Calculated properties

Task: estimate the hybrid DFT (HSE06) result for RhCoZnSn (F-43m, No. 216).
Answer: calculated band gap 0.00 eV

Task: estimate the DFT-PBEsol result for La5GdPtMg2 (Amm2, No. 38).
Answer: mean bond length at the Gd site for 2-fold coordination 3.316 Å

Task: estimate the DFT-PBEsol result for a neutral Sn-on-Ag antisite (site 6 of 7) in AuAg12Sn3 (Amm2) (32-atom cell, from the pure elements).
Answer: defect formation energy 0.01 eV

Q: What does N12 give for MnRh2Ga (Fm-3m)?
A: The N(E) within ~0.2 eV of EF is 0.639 states/eV per atom, the mean carrier speed at the Fermi energy is 2.128 10⁵ m/s, the DOS spin polarization near EF is 85.27 % and the maximum spin magnetic moment on a single atom is 3.316 μB.

Q: What does hybrid DFT (HSE06) give for the Lu_La defect (site 4 of 4) in Ba3La4O9 (R3, No. 146) (1 out of 8)?
A: The substitution energy is -0.86 eV.

Experimentally, Rb2AgPS4 (P-1) has a band gap of 2.6 eV (298 K, diffuse reflectance).
Task: estimate the HSEsol result for Rb2AgPS4 (P-1, No. 2).
Answer: calculated band gap 3.33 eV

Q: What does hybrid DFT (HSE06) give for the (1 0 0) Ta3As surface (I-4, No. 82) (film 12.9 angstroms in thickness)?
A: The workfunction is 3.59 eV.

Task: estimate the DFT-PBEsol result for the Ge_C defect in Ti2C (dititanium carbide) (I4_1/amd, No. 141) (1 out of 8).
Answer: substitution energy 3.23 eV

Task: estimate the PET-OMat-S (machine-learned potential) result for the Nb_Mo defect in A15 Mo3Pt (Pm-3n, No. 223) (1 out of 24).
Answer: substitution energy -0.34 eV

Task: estimate the SevenNet-l3i5 (machine-learned potential) result for ErCuGe (P6_3mc, No. 186).
Answer: ΔEf -0.69 eV/atom

Task: estimate the DFT (r2SCAN) result for a neutral Sc vacancy (12-fold site) in Sc5InAl2 (I4/mcm) (32-atom cell, from the pure elements).
Answer: defect formation energy 2.32 eV

Task: estimate the hybrid DFT (HSE06) result for the (1 0 0) ordered BaS0.2Se0.8 surface (Immm, No. 71) (film 6.9 angstroms in thickness).
Answer: valence band maximum below the vacuum level 3.99 eV

Task: estimate the hybrid DFT (HSE06) result for B substituting for S (site 2 of 2) in Y4CSeS2 (P2/m) (1 in 8).
Answer: N(E) within ~0.4 eV of EF 0.209 states/eV per atom

Task: estimate the r2SCAN+D3(BJ) result for the Sn_Al defect in ScAgZnAl (F-43m, No. 216) (1 out of 8).
Answer: N(E) within ~0.4 eV of EF 0.318 states/eV per atom

Task: estimate the mBEEF result for the (0001) YZr3 surface (P6_3/mmc, No. 194) (film 10.4 angstroms in thickness) (remark: doubtful: it includes the strain energy of another functional's geometry).
Answer: surface energy γ 1.38 J/m^2

Q: What does DFT-PBEsol give for Y substituting for Mo (site 2 of 2) in beta′-MoO3 (P21/c) (1 in 8)?
A: The lattice parameter a is 7.713 Å, the b-axis lattice constant is 7.771 Å, the c-axis lattice parameter is 11.04 Å, the average distance from the dopant site to its 6 nearest neighbors is 2.189 Å and the volume change per atom is 8.277 %.

Q: What does vdW-DF2 give for AuCuSn2 (P1, No. 1)?
A: The N(E) within ~0.4 eV of EF is 0.369 states/eV per atom.

Task: estimate the DFT-PBEsol result for the W_In defect (6-fold site) in In3S4 (I4_1/amd, No. 141) (1 out of 12).
Answer: N(E) within ~0.4 eV of EF 0.288 states/eV per atom

Q: What does r2SCAN+D3(BJ) give for ordered Hf0.25Zr0.75SSe (P3m1, No. 156)?
A: The lattice parameter a is 7.438 Å and the c-axis lattice parameter is 6.020 Å.

Task: estimate the hybrid DFT (HSE06) result for the (100) surface of Sr2Cu2ZnO2S2 (I4/mmm) (7.9 Å film).
Answer: average nearest-neighbor distance 2.238 Å, z_max − z_min of the slab's atomic positions 6.906 Å and shortest interatomic distance 1.999 Å

Q: What does DFT (r2SCAN) give for BaMgO2 (P3_121, No. 152)?
A: The lattice parameter a is 5.898 Å and the c-axis lattice parameter is 6.747 Å.

Q: What does OFR2 give for a neutral Te vacancy (site 3 of 4) in Hf3SSeTe4 (P3m1) (36-atom cell)?
A: The N(E) within ~0.4 eV of EF is 0.292 states/eV per atom.

Q: What does MGGAC give for the V_Te^{0} defect in FrRb3Te2 (P-4m2, No. 115) (24-atom supercell)?
A: The calculated largest eigenvalue gap in the neighborhood of the Fermi level is 1.871 eV and the calculated E_gap (HOMO-LUMO) is 0.752 eV.

Q: What does PET-MAD-S 1.6 (machine-learned potential) give for Ti substituting for Y in YPtPdIn (P63mc) (1 in 8)?
A: The substitution energy is 1.70 eV.